Crystal  Space group  System  Method  Result  experimental value
Cu$_{3}$Ni  Cmmm, No. 65  -  PBEsol  lattice parameter along the a axis 5.016 Å; b 7.012 Å; lattice constant c 2.512 Å; mass per unit volume 9.372 g/cm³; mean nearest-neighbour distance 2.495 Å; minimum first-shell distance around Cu 2.495 Å  -
ZnCd$_{5}$O$_{6}$  P$\bar{3}$m1, No. 164  +1.5% biaxial strain in the (0001) plane  PBEsol  lattice parameter along the a axis 3.317 Å; lattice constant c 15.88 Å; mass per unit volume 7.944 g/cm³; mean nearest-neighbour distance 2.315 Å; minimum first-shell distance around Zn 2.213 Å; longest Zn bond length in the first coordination shell 2.213 Å  -
ordered Zr$_{0.5}$Ti$_{0.5}$Ge  R$\bar{3}$m, No. 166  -0.8% uniaxial strain along [0001]  PBE  lattice parameter along the a axis 3.828 Å; lattice constant c 17.96 Å; mass per unit volume 6.215 g/cm³; mean nearest-neighbour distance 2.640 Å; minimum first-shell distance around Ti 2.610 Å; longest Ti bond length in the first coordination shell 2.610 Å  -
ZnCdMgO$_{3}$  Imm2, No. 44  -1.5% uniaxial strain along [100]  PBE  lattice parameter along the a axis 3.322 Å; b 3.375 Å; lattice constant c 14.61 Å; mass per unit volume 5.070 g/cm³; mean nearest-neighbour distance 2.037 Å; minimum first-shell distance around O 1.990 Å  -
Sn$_{3}$CuAu$_{2}$  C2/m, No. 12  +2% uniaxial strain along [010]  PBEsol  lattice parameter along the a axis 21.86 Å; b 4.348 Å; lattice constant c 5.353 Å; mass per unit volume 10.62 g/cm³; mean nearest-neighbour distance 2.703 Å; minimum first-shell distance around Cu 2.672 Å  -
GaPtLi$_{2}$  F$\bar{4}$3m, No. 216  -  PBEsol  lattice parameter along the a axis 6.015 Å; mass per unit volume 8.504 g/cm³; mean nearest-neighbour distance 2.605 Å; minimum first-shell distance around Pt 2.605 Å; longest Pt bond length in the first coordination shell 2.605 Å  a = 6.069 Å (diffraction)
TaNbO4  Cmmm  at 9 GPa  PBEsol  lattice parameter along the a axis 6.901 Å; b 6.909 Å; lattice constant c 2.840 Å; mass per unit volume 8.286 g/cm³; mean nearest-neighbour distance 1.985 Å; minimum first-shell distance around O 1.978 Å  -
Ni$_{3}$CoGe$_{2}$Si$_{2}$  Pm, No. 6  -1.5% uniaxial strain along [010]  PBEsol  lattice parameter along the a axis 5.293 Å; b 3.229 Å; lattice constant c 5.774 Å; mass per unit volume 7.344 g/cm³; mean nearest-neighbour distance 2.285 Å; minimum first-shell distance around Co 2.274 Å  -
ordered Si$_{0.5}$Sn$_{0.5}$  P6$_{3}$mc, No. 186  -  PBE  lattice parameter along the a axis 4.279 Å; lattice constant c 7.047 Å; mass per unit volume 4.362 g/cm³; mean nearest-neighbour distance 2.624 Å  -
PbSiPAs  R3m, No. 160  -  rev-vdW-DF2  lattice parameter along the a axis 3.435 Å; lattice constant c 27.57 Å; mass per unit volume 6.034 g/cm³; mean nearest-neighbour distance 2.445 Å; minimum first-shell distance around P 2.260 Å; longest P bond length in the first coordination shell 2.260 Å  -
MoNb$_{5}$N$_{6}$  P$\bar{6}$m2, No. 187  -  PBEsol  lattice parameter along the a axis 2.926 Å; lattice constant c 17.04 Å; mass per unit volume 8.474 g/cm³; mean nearest-neighbour distance 2.201 Å; minimum first-shell distance around N 2.175 Å; longest N bond length in the first coordination shell 2.217 Å  -
ordered Sb$_{2}$Se$_{1.5}$Te$_{1.5}$  -  sheet  r2SCAN  lattice parameter along the a axis 4.160 Å; b 7.214 Å; mean nearest-neighbour distance 2.887 Å; thickness t measured between outermost atomic centres 7.281 Å; minimum first-shell distance around Te 2.903 Å; longest Te bond length in the first coordination shell 3.186 Å  -
Zr$_{2}$BiNaO$_{6}$  R3, No. 146  at 4 GPa  LDA  lattice parameter along the a axis 5.621 Å; lattice constant c 13.99 Å; mass per unit volume 6.643 g/cm³; mean nearest-neighbour distance 2.090 Å; average distance from the Zr site to its 6 nearest neighbors 2.078 Å  -
GaInO$_{3}$  R32, No. 155  +0.5% biaxial strain in the (0001) plane  PBEsol  lattice parameter along the a axis 5.310 Å; lattice constant c 13.85 Å; mass per unit volume 6.850 g/cm³; mean nearest-neighbour distance 2.035 Å; minimum first-shell distance around O 1.986 Å; longest O bond length in the first coordination shell 2.096 Å  -
EuAg6In6  Immm  -  PBE+U  lattice parameter along the a axis 5.818 Å; b 9.900 Å; lattice constant c 9.979 Å  -
Ni$_{2}$FeMn  Imm2, No. 44  -  PBEsol  lattice parameter along the a axis 3.486 Å; b 3.487 Å; lattice constant c 6.994 Å; mass per unit volume 8.912 g/cm³; mean nearest-neighbour distance 2.450 Å; minimum first-shell distance around Mn 2.443 Å  -
NbTiS$_{4}$  R$\bar{3}$m, No. 166  -  PBEsol  lattice parameter along the a axis 4.511 Å; lattice constant c 16.21 Å; mass per unit volume 4.692 g/cm³; mean nearest-neighbour distance 2.448 Å; minimum distance from Nb to any other atom 2.459 Å  -
La2Ti2O5Se  P4/mmm  -  PBEsol  lattice parameter along the a axis 3.987 Å; lattice constant c 8.855 Å; mass per unit volume 6.283 g/cm³; mean nearest-neighbour distance 2.168 Å  -
W3MoO12  P4  -1% biaxial strain in the (001) plane  PBEsol  lattice parameter along the a axis 5.188 Å; lattice constant c 7.907 Å; mass per unit volume 6.551 g/cm³; mean nearest-neighbour distance 1.824 Å; minimum first-shell distance around Mo 1.732 Å; longest Mo bond length in the first coordination shell 1.890 Å  -
B11 AgZr  -  -  PBEsol  lattice parameter along the a axis 3.445 Å; lattice constant c 6.531 Å; mass per unit volume 8.529 g/cm³; mean nearest-neighbour distance 2.877 Å; minimum distance from Ag to any other atom 2.849 Å  a = 3.468, c = 6.603 Å (diffraction)
Pt2ZnAg  P4/mmm  -1% biaxial strain in the (001) plane  PBEsol  lattice parameter along the a axis 3.915 Å; lattice constant c 3.873 Å; mass per unit volume 15.76 g/cm³; mean nearest-neighbour distance 2.754 Å; minimum first-shell distance around Ag 2.754 Å; longest Ag bond length in the first coordination shell 2.768 Å  -
Cu$_{2}$AgMn$_{6}$O$_{12}$  P$\bar{3}$, No. 147  -  PBE+U  lattice parameter along the a axis 9.327 Å; lattice constant c 2.925 Å  -
Ag3Cu3Sn2  Pm  -  PBEsol  lattice parameter along the a axis 5.071 Å; b 4.519 Å; lattice constant c 5.616 Å; mass per unit volume 9.703 g/cm³; mean nearest-neighbour distance 2.734 Å; ∠(a, c) of the conventional cell 91.56 degrees  -
PdNi3  Cmmm  -0.5% uniaxial strain along [001]  PBE  lattice parameter along the a axis 5.150 Å; b 7.226 Å; lattice constant c 2.607 Å; mass per unit volume 9.671 g/cm³; mean nearest-neighbour distance 2.573 Å; minimum first-shell distance around Ni 2.573 Å  -
KLaZr2O6  Pmm2  at 4 GPa  PBEsol  lattice parameter along the a axis 4.050 Å; b 8.231 Å; lattice constant c 4.074 Å; mass per unit volume 5.581 g/cm³; mean nearest-neighbour distance 2.166 Å; minimum first-shell distance around K 2.833 Å  -
LaCoO$_{3}$ (lanthanum cobaltite)  Imma, No. 74  -  PBEsol  lattice parameter along the a axis 5.326 Å; b 7.547 Å; lattice constant c 5.422 Å; mass per unit volume 7.493 g/cm³; mean nearest-neighbour distance 2.012 Å  LaCoO3 (perovskite, R-3c): density = 7.3 g/cm³ (from unit-cell volume)
ZnGe$_{2}$SnO$_{5}$  P3m1, No. 156  -  rVV10  lattice parameter along the a axis 3.243 Å; mass per unit volume 5.013 g/cm³; mean nearest-neighbour distance 2.053 Å  -
HfO2  P42/nmc  at 2 GPa  PBE  lattice parameter along the a axis 3.579 Å; lattice constant c 5.199 Å; mass per unit volume 10.50 g/cm³; mean nearest-neighbour distance 2.063 Å; average distance from the Hf site to its 4 nearest neighbors 2.063 Å  HfO2 (phase not stated) at ambient pressure: density = 10.108 g/cm³ (X-ray diffraction)
Ti$_{2}$ZrGeO$_{8}$  Cm, No. 8  -  LDA  lattice parameter along the a axis 10.57 Å; b 3.772 Å; lattice constant c 7.536 Å; mass per unit volume 4.609 g/cm³; mean nearest-neighbour distance 1.908 Å; ∠(a, c) of the conventional cell 111.6 degrees  -
LiLu4Mn3Sn4  Cm  -  PBE  lattice parameter along the a axis 16.42 Å; b 9.414 Å; lattice constant c 6.610 Å; ∠(a, c) of the conventional cell 90.00 degrees  -
TaNbC2  P4/mmm  -  PBEsol  lattice parameter along the a axis 3.144 Å; lattice constant c 4.446 Å; mass per unit volume 11.26 g/cm³; mean nearest-neighbour distance 2.223 Å  -
SnSiS$_{2}$Se$_{2}$  C2, No. 5  +4.5% biaxial strain in the (001) plane  PBEsol  lattice parameter along the a axis 8.525 Å; b 9.873 Å; lattice constant c 5.708 Å; mass per unit volume 3.664 g/cm³; mean nearest-neighbour distance 2.241 Å; minimum first-shell distance around Sn 2.456 Å  -